Calculated properties

Crystal	Space group	System	experimental value	Functional	Remark	Atomic volume [Å^3/atom]
monoclinic CrSc3N4	P2/c, #13	-	-	PET-OMat-S (machine-learned potential)	not the ground state	11
rhombohedral SnGeSe2	R-3m, #166	+1% uniaxial strain along [11-20]	-	PBEsol	-	24
Ru3CoNiAl5	P4mm	at 8 GPa	-	HSE06	-	12
cubic silica	Ia-3d, #230	-1.5% biaxial strain in the (111) plane	unstrained SiO2 (P3121): volume 12.58 Å³/atom (diffraction)	non-SCC DFTB (tight binding)	-	16
orthorhombic Bi9Cd4Sr9	Pbam, #55	-1% biaxial strain in the (010) plane	-	HSE06	-	35
NbAu4	I4/mmm	-	-	PBEsol+SOC	-	17
orthorhombic InLaCa2S4	Imma, #74	Imma order with 46% unlike pairs	-	PBEsol	-	25
TiNbV2Pd12	I4/mmm	-	-	PBEsol	-	14
hexagonal WMnC2	P63/mmc, #194	-	-	PBEsol	-	9
trigonal BiPbAu	P3m1, #156	-1% biaxial strain in the (0001) plane	-	PET-OMat-S (machine-learned potential)	-	30
monoclinic MoSr3O6	C2/m, #12	-	-	LDA	-	14
trigonal Ga2Co3Mn	P-3m1, #164	at 1.5 GPa	-	MACE-MPA-0 (machine-learned potential)	-	12
Ba4CuAuBi2	P4/mmm	-	-	rSCAN	-	36
rhombohedral Zr3HfGeO10	R3m, #160	-	-	SevenNet-0 (machine-learned potential)	-	11
RuMn2Al3	P4/mmm	-	-	r2SCAN	doubtful	14
orthorhombic Al3Ni2PtCo2	Pmm2, #25	-	-	MACE-MPA-0 (machine-learned potential)	-	12
monoclinic barium bismuthate	C2/m, #12	-	volume 16.42 Å³/atom (diffraction)	r2SCAN	-	17
monoclinic Mn6Mo2NbSi3	C2/m, #12	-	-	HISS	-	12
C6N4	P21/c	+0.8% biaxial strain in the (010) plane	-	SevenNet-l3i5+D3(BJ) (machine-learned potential)	-	16
C3H5I5NNb	Pna21	-	-	r²SCAN+rVV10	-	24
YFe2GeP	I4mm	+1.2% uniaxial strain along [110]	-	r2SCAN	-	15
trigonal Mg5Hg3S7Se	P3m1, #156	-	-	r2SCAN	-	24
orthorhombic VTi3O8	Immm, #71	-0.75% biaxial strain in the (100) plane	-	PBEsol	-	10
Zr3Co2PdAl3	P-62m	-	-	PET-OMat-S (machine-learned potential)	-	16
cubic AlIrNbLi	F-43m, #216	-	-	optPBE-vdW	-	15
tetragonal Ag2Au5Mg	I4/mmm, #139	-	-	r2SCAN	-	17
HgZn4Se2Te3	R3m	-	-	SevenNet-0 (machine-learned potential)	-	28
tetragonal Cr2YSi2	I4/mmm, #139	-	-	TM	-	16
tetragonal Sn8Co4Mg4CaSr2Ba	I4/mmm, #139	-	-	r2SCAN	-	24
rhombohedral Nb5Ti2	R-3m, #166	-	-	r2SCAN	-	18
trigonal AlIn5B2N8	P3m1, #156	at 3 GPa	-	r2SCAN	-	12
monoclinic SnInAu2	Pm, #6	Pm order with 0% unlike pairs	-	PET-OMat-S (machine-learned potential)	-	24